| formula | symmetry | case | theory | result | experimental value |
|---|---|---|---|---|---|
| TaNb5C6 | Amm2 | - | PET-OMat-S (machine-learned potential) | ΔE_f -0.15 eV per atom | - |
| ZrVSi | P-62m | - | GGA-PBEsol | volume 16.0 Å³/atom | ZrVSi (P4/nmm): volume = 16.41 Å³/atom (diffraction) |
| orthorhombic ordered ZrS1.5Se0.5 | Fmm2, #42 | under an applied pressure of 12 GPa | DFT-LDA | density of states N(E) averaged over approximately E_F ± 0.2 eV 0.431 states/eV per atom | - |
| tetragonal In3Sb2As | I4/mmm, #139 | ε_[110] = -0.8%, uniaxial | GGA-PBEsol | calculated electronic band gap 0.00 eV | - |
| cubic Li2CdSn | F-43m, #216 | - | DFT-LDA | density of states N(E) averaged over approximately E_F ± 0.2 eV 0.091 states/eV per atom | - |
| orthorhombic BWO | Aea2, #41 | - | HSE | volume 14.1 Å³/atom | Bi2WO6 (Pca21): volume = 13.53 Å³/atom (296 K, diffraction) |
| rhombohedral MgAl2GeO6 | R-3, #148 | - | DFT-LDA | calculated minimum direct band gap 4.720 eV | - |
| scheelite-type yttrium orthovanadate | - | - | GGA-PBEsol | calculated minimum direct band gap 2.709 eV | YVO4 (I41/amd): optical gap = 3.78 eV (at an unstated temperature, by optical absorption, on a single crystal) |
| Mn2MoN | P-6m2 | - | r2SCAN+rVV10 | density of states N(E) averaged over approximately E_F ± 0.2 eV 0.733 states/eV per atom; average Fermi velocity 2.707 10⁵ m/s; spin polarization ratio near the Fermi energy -10.89 %; largest on-site spin moment 2.066 μ_B | - |
| triclinic C12H10Cl2HgN2O4 | P-1, #2 | -4.5% biaxial (001) strain at constant perpendicular cell length | HSE06+D3 | calculated electronic band gap 3.48 eV | - |
| rhombohedral Ag3Mn3VS8 | R-3m, #166 | - | HLE17 | density of states N(E) averaged over approximately E_F ± 0.4 eV 0.342 states/eV per atom; spin polarization ratio near the Fermi energy 97.86 %; largest on-site spin moment 3.962 μ_B | - |
| tetragonal V3Rh2Pt | P4/mmm, #123 | - | GGA-PBEsol | volume 13.4 Å³/atom | - |